Calculated properties

compound, symmetry, case, lab value, method, volume per atom [Å³ per atom]
Sc5In4Ge, P4/mmm, -, -, PBEsol, 20.9
L12-ordered CoPt3, -, -, volume 14.06 Å³/atom (diffraction), optB88-vdW, 14.7
TiPdGe, P-6m2, -, "TiPdGe (P-62m): volume 15.52 Å³/atom (293 K, diffraction)", r2SCAN, 15.4
cubic KTaO3, -, -, "volume 12.69 Å³/atom (298 K, diffraction)", MACE-MPA-0 (machine-learned potential), 13.1
Mg4LaAl3, P4/mmm, -3% biaxial strain in the (100) plane, -, PBEsol, 22.7
V5MnNi4, P4/mmm, -, -, PBEsol, 11.5
HfPd6Ag, Amm2, -, -, r2SCAN, 15.7
CdPI, Cmcm, -, -, r2SCAN+D3(BJ), 31.0
Co4Al3Ni, Immm, -, -, PBEsol, 11.3
BaSrTi2O6, Pmm2, -, -, PBEsol, 12.2
SrCaAg2AsP, P-3m1, -, -, HSE06, 23.0
Hf2TiVO8, Pmm2, at 4.5 GPa, -, r2SCAN, 12.2